* MnCuSn4 (P4/mcc, tetragonal): DFT (r2SCAN) volume 20.7 Å³/atom
* ordered CaSn0.5Ge0.5Te2 (Pm, monoclinic): r2SCAN+rVV10 volume 31.3 Å³/atom
* MgTeS3 (P63, hexagonal): r2SCAN+rVV10 volume 24.1 Å³/atom
* InWO4 (C2/m, monoclinic): r2SCAN+U volume 12.0 Å³/atom
* Dy3PbB (Pm-3m, cubic): DFT (PBEsol) volume 24.5 Å³/atom
* ZnTeO4 (Cmmm, orthorhombic): DFT (r2SCAN) volume 11.3 Å³/atom
* LiGa3Al6SnAs10 (R3m, rhombohedral): DFT (r2SCAN) volume 23.3 Å³/atom
* Re2OsIr (Pmm2): DFT (r2SCAN) volume 14.3 Å³/atom
* WO3 (tungstic oxide) (P2/c, monoclinic): DFT (r2SCAN) volume 13.5 Å³/atom; vs experiment: WO3 (P21/c): volume 13.22 Å³/atom (diffraction)
* TlCdZn2O4 (I-42m): DFT (r2SCAN) volume 14.5 Å³/atom
* RbK2Na9Bi4 (P4/mmm): r2SCAN+rVV10 volume 29.4 Å³/atom
* ordered BaZr0.125Ti0.875O3 (I4mm, tetragonal): r2SCANh volume 13.1 Å³/atom